DFT results

With r²SCAN, we obtain for InSc3N4 (space group P4/mmm, tetragonal) a C33 of 356.6 GPa, a C44 of 155.2 GPa, a Poisson's ratio (Voigt–Reuss–Hill average) of 0.215, a polycrystalline longitudinal sound velocity of 8.594 km s⁻¹, a polycrystalline transverse sound velocity of 5.176 km s⁻¹ and a Debye temperature from elastic constants of 748.6 K.
With PBE+D3, we obtain for GaBP2 (space group R3m, rhombohedral) (+1.6% biaxial strain in the (0001) plane) (remark: without LO-TO splitting) a highest optical phonon frequency at Γ of 721 1/cm.
Calculations on Al5As2Sb3 (space group I-4m2) (+0.5% biaxial strain in the (001) plane) with PBE+D3(BJ) yield an atomic volume of 26.7 A^3/atom.
With PET-OMAD-S (machine-learned potential), we obtain for Ga3AlP4 (space group P-43m, cubic) (-3% biaxial strain in the (001) plane) an atomic volume of 19.6 A^3/atom.
Calculations on Al2Cu5Ni (space group R-3m, rhombohedral) with EAM (force field) (remark: without LO-TO splitting) yield a highest optical phonon frequency at Γ of 284 1/cm.
With LDA, we obtain for Al3Ga4As7 (space group Cm, monoclinic) (-1.2% biaxial strain in the (100) plane) (remark: doubtful) a CBM effective mass of 0.07 mₑ.
With PBEsol, we obtain for Cu2Mn2AsSb (space group P4mm) (+2.4% uniaxial strain along [001]) (remark: not the ground state) a mean strain normal to the load axis of -1.257 %.
Calculations on B1 indium nitride (-2.25% biaxial strain in the (001) plane) with MACE-MPA-0 (machine-learned potential) (remark: without LO-TO splitting) yield a highest optical phonon frequency at Γ of 302 1/cm. Experiment gives InN (F-43m) a highest zone-centre phonon of 457 cm⁻¹ (film, Raman scattering).
Calculations on AgPt (space group P4/mmm, tetragonal) with PET-OMAD-S (machine-learned potential) yield a formation enthalpy of 0.07 eV/atom.
With HSE06@PBE, we obtain for zinc blende silicon carbide (+3% uniaxial strain along [110]) a theoretical E_g^dir of 5.493 eV. When unstrained SiC (3C, F-43m) is measured, the smallest direct gap is 6.0 eV (298 K).
With rSCAN, we obtain for TiTaC2 (space group R-3m) a D(E) averaged from about 0.2 eV below to about 0.2 eV above E_F of 0.286 states/eV per atom and a Fermi-surface average of v_F of 7.065 10⁵ m/s.
With PBEsol, we obtain for NiPtSi2 (space group Pmn2_1, orthorhombic) an atomic volume of 13.4 A^3/atom.
With PBE, we obtain for Si2CGe (space group R3m, rhombohedral) (+1.6% biaxial strain in the (0001) plane) an atomic volume of 15.7 A^3/atom.
With PBE, we obtain for In2SnS2Te2 (space group I-4m2, tetragonal) (remark: doubtful) a D(E) averaged from about 0.2 eV below to about 0.2 eV above E_F of 0.262 states/eV per atom.
Calculations on Al3AsSb2 (space group Imm2, orthorhombic) with PBE (remark: doubtful) yield a CBM effective mass of 0.10 mₑ.
With AM05, we obtain for In2PN (space group P3m1, trigonal) an atomic volume of 20.6 A^3/atom.